DFT results

Task: estimate the rev-vdW-DF2 result for a sheet of alpha-SnSe (1 layer).
Answer: theoretical lowest direct bandgap 0.971 eV
Measurements on bulk SnSe (orthorhombic (GeS-type, Pnma)) find a smallest direct gap of 1.07 eV (single crystal, 20 K, photoreflectance).

Q: What does DFT-PBE give for HfTi3N4 in Cmmm, orthorhombic?
A: The heat of formation is -1.73 eV atom⁻¹.

Q: What does PBE+D4 give for a N_S center in zincblende ZnS in F-43m, cubic (12.5% N)?
A: The theoretical maximum bandgap in the neighbourhood of the Fermi energy is 1.646 eV and the theoretical electronic gap between occupied and empty levels is 0.000 eV.
Experimentally, undoped ZnS (sphalerite, F-43m) has a band gap of 3.6 eV.

Q: What does DFT-r2SCAN give for Mg2Cd in Cmcm, orthorhombic (remark: doubtful)?
A: The DOS near EF (about ±0.4 eV) is 0.270 states/eV per atom.

Task: estimate the DFT (LDA) result for HgZnF4 in Cmmm.
Answer: heat of formation -1.96 eV atom⁻¹

Q: What does DFT-PBE give for Nb(110) (7.0 Å film)?
A: The DOS near EF (about ±0.2 eV) is 1.375 states/eV per atom.

Q: What does SevenNet-l3i5 (machine-learned potential) give for TaNbC2 in C2/m (remark: without LO-TO splitting)?
A: The highest optical phonon frequency at Γ is 641 cm⁻¹.

Task: estimate the DFT-PBE result for In2GaPAs2(11-20) in P3m1, trigonal (6.3 Å film).
Answer: EA 4.48 eV